Calculated properties

compound; symmetry; case; method; remark; result; experimental value
Ni₂H; P3̄m1; neutral missing Ni atom (v_{Ni}), 27-atom cell, Ni-rich; OFR2; doubtful: it includes the strain energy of another functional's geometry; defect formation energy 1.0 eV; -
ordered Ga₀.₅Al₀.₅Bi; R3m; (112̄0) surface, 11.2 Å film; PET-MAD-S 1.6 (machine-learned potential); -; surface energy 0.5 J/m²; -
BaAuGe; P63/mmc; Zn substituting for Au, 1 in 8; TM; doubtful: it includes the strain energy of another functional's geometry; substitution energy 0.2 eV; -
CoNi2Cu; P4/mmm; (110) surface, 5.2 Å film; DFT-r2SCAN; -; surface energy 2.4 J/m²; -
W₂B₃; Imm2; -; DFT-PBEsol; -; frequency of the lowest Γ-point optical mode (negative values denote imaginary frequencies) 145.4 1/cm; -
AgIBr2; C2/m; -; LDA (VWN); doubtful: the gap is so narrow that the bands may be inverted; hole effective mass mh* harmonically averaged over directions 1.227 m₀; -
HfSHBr; R3m; -; HSE06+D3; -; calculated band-gap energy 3.1 eV; -
InGaZnO₄; R3m; substitutional Re on the Zn site (Re_{Zn}), 1 in 4; PBE0; -; "calculated largest energy gap near the Fermi level 2.677 eV; calculated ε(lowest unoccupied) − ε(highest occupied) 0.000 eV"; undoped InGaZnO4 (R-3m): band gap = 3.27 eV (powder, optical gap)
Zn₂SiO₄ phase II; -; substitutional vanadium on the Si site, 1 in 4; r2SCAN+rVV10; -; substitution energy 1.9 eV; -
MgLaCu₂Al; I4̄m2; -; PET-OMat-S (machine-learned potential); without LO-TO splitting; maximum zone-center phonon frequency (no LO-TO splitting) 286 1/cm; -
Sc₄TiSb₅; I4/mmm; (001) surface, 14.4 Å film; DFT-r2SCAN; -; "average nearest-neighbor distance 2.864 Å; film thickness t from the outermost nuclear positions 11.87 Å; closest atom–atom distance 2.786 Å"; -
ordered Sn₀.₂₅Ge₀.₇₅; P6̄m2; substitutional P on the Ge site (P_{Ge}) (site 4 of 6), 1 in 36; vdW-DF3-opt1; -; calculated ε(lowest unoccupied) − ε(highest occupied) 0.000 eV; -
Cu3In2; P-3m1; (0001) surface, 5.4 Å film; DFT-PBEsol; -; surface energy 0.9 J/m²; -
Hg₃STe₂; Cmc2₁; -; DFT-PBEsol; -; "polycrystalline shear modulus in the Voigt-Reuss-Hill approximation 14.03 GPa; Young's modulus (Voigt–Reuss–Hill average) 38.24 GPa; Poisson's ratio νH in the Hill approximation 0.363; longitudinal wave velocity of the polycrystalline aggregate 2.874 km/s; transverse wave speed cT in a polycrystalline solid 1.332 km/s; θD from elastic constants 142.0 K"; -
FrSnAs; P6₃mc; (101̄0) surface, 3.7 Å film; HISS+SOC; -; E_vac − E_CBM 2.9 eV; -
Ag₂HgBr₄; I4̄2m; -; MS0; -; "calculated largest energy gap near the Fermi level 1.391 eV; calculated ε(lowest unoccupied) − ε(highest occupied) 1.391 eV"; -
ordered Pb₄SnS₂.₅Se₂.₅; P1̄; neutral Sn on the Pb site (Sn_{Pb}) (site 4 of 4), 40-atom cell, from the pure elements; rev-vdW-DF2; doubtful: it includes the strain energy of another functional's geometry; defect formation energy 0.2 eV; -
ordered WS₁.₅Se₀.₅; Imm2; neutral missing S atom (v_{S}) (site 1 of 3), 24-atom cell; r2SCAN+D3(BJ); -; "average outward movement of the atoms coordinating the defect site -0.042 Å; largest displacement magnitude among host-lattice atoms 0.065 Å"; -
MgSnBi₂; I4̄2d; (110) surface, 7.1 Å film; PBEsol+D3(BJ); -; valence band maximum below the vacuum level 4.4 eV; -
TlIn₃ZrTe₄; P1̄; -; SOGGA11; doubtful: it includes the strain energy of another functional's geometry; mixing enthalpy with respect to C2/m Tl₄ZrTe₄ and C2/m In₄ZrTe₄ 5.137 meV per atom; -
Ti₂Ni₃Cu; P3̄m1; (112̄0) surface, 4.1 Å film; DFT (LDA); -; surface energy 2.2 J/m²; -
ordered Sr₂NBr₀.₅I₀.₅; R3̄m; neutral native Sr interstitial (Srᵢ), 32-atom cell; DFT-r2SCAN; -; largest displacement magnitude among host-lattice atoms 0.355 Å; -
HfTe3; P21/m; -; DFT-r2SCAN; -; DOS near EF (about ±0.4 eV) 0.298 states/eV per atom; -
ordered YPt₂Ge₀.₅Si₁.₅; P4̄m2; neutral Y on the Pt site (Y_{Pt}) (site 1 of 3), 30-atom cell, from the pure elements; DFT-r2SCAN; -; defect formation energy 1.9 eV; -
2H-WSe₂; -; substitutional Te on the W site (Te_{W}), 1 in 8; r2SCAN+D3(BJ); -; "lattice parameter a 3.382 Å; cell length c 12.94 Å; average distance from the dopant site to its 6 nearest neighbors 2.702 Å; lattice volume change on a per-atom basis 3.839 %"; -
MgHgS2; -; (010) film, about 9 Å thick (on the ordered crystal's own axes); DFT-HSE06; -; calculated smallest valence-to-conduction band gap at the same k-point 2.308 eV; -
ordered Ta₀.₅Nb₀.₅Rh₃Co₃Al; Imm2; -; MACE-MPA-0 (machine-learned potential); -; B0 209 GPa; -
Zr6FeAl2; P-62m; -; DFT (LDA); -; DOS near EF (about ±0.4 eV) 1.055 states/eV per atom; -
SrAg6Zn6; C2/m; neutral Ag interstitial, 26-atom cell; DFT-HSE06; -; DOS near EF (about ±0.4 eV) 0.260 states/eV per atom; -
CaTlSCl; R3m; two-dimensional (2D) nanosheet, 1 layer; rev-vdW-DF2; -; cleaving energy 0.3 J/m²; -
RbNaPtF₆; P312; neutral Ar interstitial defect (Arᵢ), 27-atom cell; DFT-r2SCAN; -; largest displacement magnitude among host-lattice atoms 0.126 Å; -
IrRh5Co8; C2; -; DFT-HSE06; -; net spin moment 1.6 μB/atom; -